MACE-MPA-0 (machine-learned potential) gives Al3BN3Sb (P3m1) an average volume per atom of 12.5 Å³/atom. r²SCAN+SOC predicts that PbTaP (P4/nmm) has an average volume per atom of 20.2 Å³/atom. GGA-PBEsol gives SnTi2 (P6_3/mmc) (under 8 GPa pressure) an average volume per atom of 16.7 Å³/atom. Experimentally, SnTi2 (P63/mmc) at ambient pressure has a volume of 17.81 Å³/atom (diffraction). r²SCAN gives B2 BaTe (under 3 GPa pressure) an average volume per atom of 35.4 Å³/atom. Measurements on BaTe (Fm-3m) at ambient pressure find a volume of 42.62 Å³/atom (diffraction). r²SCAN gives RuSrBa2S6 (R-3) (remark: not the ground state; doubtful) an average volume per atom of 26.5 Å³/atom. r²SCAN gives Sc2InGaN4 (Cm) an average volume per atom of 11.3 Å³/atom. HISS+SOC predicts that AgLaPbSeTe2 (Cmcm) has an average volume per atom of 30.1 Å³/atom. revPBE0 gives Na2RbAs (Fm-3m) an average volume per atom of 27.5 Å³/atom. PET-OMAD-S (machine-learned potential) predicts that Sc4As3S (Cmmm) has an average volume per atom of 19.2 Å³/atom. GGA-PBEsol gives SnPbAuI7 (P1) an average volume per atom of 37.3 Å³/atom. r²SCAN gives SnCs2Br4I2 (I4/mmm) an average volume per atom of 40.1 Å³/atom. MACE-MPA-0 (machine-learned potential) predicts that TaInO4 (C2/m) has an average volume per atom of 14.8 Å³/atom. When TaInO4 (P2/c) is measured, the volume is 11.98 Å³/atom (diffraction).